DFT results

Formula & Space group & Case & Method & Volume [Å³ per atom] & measured \\
\hline
AuGaTe$_2$ & P3m1, no. 156 & under biaxial strain of +2% in the (0001) plane & PET-MAD-S 1.6 (machine-learned potential) & 31.7 & - \\
ZnHgS$_2$ & P$\bar{4}$m2, no. 115 & under uniaxial strain of +1.5% in the [100] direction & SevenNet-0 (machine-learned potential) & 23.6 & - \\
TiMoN2 & P-6m2 & -0.8% biaxial strain in the (0001) plane & CHGNet 0.3.0 (machine-learned potential) & 9.9 & - \\
CoIrGeSi & Pmn21 & - & DFT (PBEsol) & 13.4 & - \\
Li6CdZn & R-3m & -3.6% biaxial strain in the (0001) plane & TPSS & 16.4 & - \\
Ba$_8$As$_4$OH$_2$ & I4/mmm, no. 139 & - & MACE-MPA-0 (machine-learned potential) & 31.9 & - \\
ScAl$_3$O$_6$ & P$\bar{3}$m1, no. 164 & under an applied pressure of 8 GPa & DFT (PBE) & 9.6 & - \\
WMo$_2$Si$_6$ & C222, no. 21 & - & PET-MAD-S 1.6 (machine-learned potential) & 13.3 & - \\
CdCoMn$_4$O$_8$ & F$\bar{4}$3m, no. 216 & - & PBE+U & 11.9 & - \\
Cu$_3$FeSi$_4$ & R3, no. 146 & under an applied pressure of 2.5 GPa & PET-MAD-S 1.6 (machine-learned potential) & 11.8 & - \\
marcasite FeS2 & Pnnm & - & PET-MAD-S 1.6 (machine-learned potential) & 13.5 & volume = 13.61 Å³/atom (diffraction) \\
MgZnO$_2$ & Pmm2, no. 25 & atomic ordering with Pmm2 symmetry & SevenNet-l3i5 (machine-learned potential) & 12.3 & - \\
SnSrZr$_2$O$_6$ & Cmmm, no. 65 & - & SevenNet-0+D3(BJ) (machine-learned potential) & 14.1 & - \\
rock-salt MgS & Fm$\bar{3}$m, no. 225 & under biaxial strain of +1% in the (001) plane & PET-OMAD-S (machine-learned potential) & 17.6 & unstrained MgS (Fm-3m): volume = 17.61 Å³/atom (diffraction) \\
YInN$_2$ & P4/mmm, no. 123 & - & DFT (PBE) & 14.0 & - \\
InGa2Bi3 & P3m1 & - & optB88-vdW & 36.1 & - \\
RuLaSr$_{2}$O$_{6}$ & No. 148 & +3% biaxial strain in the (11-20) plane & DFT (PBE) & 15.6 & - \\
Cd$_3$Cu$_3$P$_4$ & P$\bar{4}$2m, no. 111 & - & PET-OMAD-S (machine-learned potential) & 18.8 & - \\
SnGe$_2$Se$_3$ & C2/m, no. 12 & under an applied pressure of 3 GPa & DFT (PBE) & 23.2 & - \\
GaAl$_3$B$_2$N$_6$ & P3m1, no. 156 & - & PET-MAD-S 1.6 (machine-learned potential) & 9.1 & - \\
L12 YTl$_3$ & - & - & WC & 25.5 & volume = 25.63 Å³/atom (diffraction) \\
NbTe$_2$ & P6$_3$/mmc, no. 194 & - & DFT-LDA & 24.3 & NbTe2 (C2/m): volume = 26.20 Å³/atom (diffraction) \\
AlSi$_3$ & P$\bar{6}$m2, no. 187 & - & DFT (PBEsol) & 14.6 & - \\
SnPbGe$_2$ & Pmn2$_1$, no. 31 & - & r2SCAN meta-GGA & 30.3 & - \\
NaGdNi6O8 & R3 & - & PBE+U & 11.4 & - \\
Pb$_3$S$_2$Se & P$\bar{3}$m1, no. 164 & under biaxial strain of -3% in the (0001) plane & PET-OMat-S (machine-learned potential) & 27.2 & - \\
Ge3SiO8 & C2 & -1% biaxial strain in the (001) plane & PET-MAD-S 1.6 (machine-learned potential) & 14.3 & - \\
BaNi$_2$AsBi & I4mm, no. 107 & - & MACE-MPA-0 (machine-learned potential) & 23.0 & - \\
Ge$_{11}$Sn & P3m1, no. 156 & - & r2SCAN meta-GGA & 23.9 & - \\
In$_2$GaAlO$_6$ & Cm, no. 8 & - & r2SCAN meta-GGA & 11.6 & - \\
Mn$_3$Fe$_3$Ga$_2$ & C2/m, no. 12 & - & PET-OMat-S (machine-learned potential) & 12.2 & - \\
ZrCl$_4$ & P2/c, no. 13 & under an applied pressure of 3 GPa & DFT-LDA & 22.2 & ZrCl4 (P2/c) at ambient pressure: volume = 27.82 Å³/atom (diffraction) \\